Rh2NiAl3 (#123); HSE12s; volume: 12.5 Å³/atom
MgHgSe2 (#166); r2SCAN+D3(BJ); formation energy: -0.77 eV/atom
ZrMoSe3Te (#156), ε_biax = +0.5% in the (0001) plane; r2SCAN+rVV10; lowest optical phonon at the zone centre (negative if imaginary): 19.42 cm⁻¹
Zr2CoGe (#11); SevenNet-0 (machine-learned potential); shear modulus (Hill average): 26.03 GPa; Young's modulus (Hill average): 73.13 GPa; Poisson's ratio (Hill average): 0.405; longitudinal speed of sound in a polycrystal: 4.751 km/s; transverse speed of sound in a polycrystal: 1.899 km/s; elastic Debye temperature: 244.1 K
L12 NbRh3, ε_biax = -1% in the (111) plane; PET-OMat-S (machine-learned potential); volume: 14.6 Å³/atom; vs experiment: unstrained NbRh3 (Pm-3m): volume = 14.34 Å³/atom (diffraction)
gamma-gallium selenide, +1.6% axial strain in the [11-20] direction; PET-MAD-S 1.6+D3(BJ) (machine-learned potential); lowest optical phonon at the zone centre (negative if imaginary): 57.39 cm⁻¹
W7Cu (#12); AM05; density of states within about 0.2 eV of the Fermi level: 0.495 states/eV per atom
GaAl4P5 (I-4); r2SCAN (remark: without LO-TO splitting); highest zone-center phonon frequency: 443 cm-1
Sn4Si3Ge3 (#8); HSE06; mean electron effective mass: 0.14 m_e
W4Ag (#87); EAM (force field); volume: 16.5 Å³/atom
TiSiC2 (#115), +1.6% axial strain in the [100] direction; r2SCAN (remark: without LO-TO splitting); highest zone-center phonon frequency: 763 cm-1
NiGaSb (#166); LDA; volume: 17.3 Å³/atom
HfTiOS (#160); HISS; volume: 13.0 Å³/atom
CdHg3ZnS5 (#160), under 2 GPa; PBEsol; computed band gap: 0.00 eV
Rh2GaB2 (#139); vdW-DF-C09; density of states within about 0.2 eV of the Fermi level: 0.327 states/eV per atom
Sr4IrAu (P4/mmm); PBEsol; volume: 32.7 Å³/atom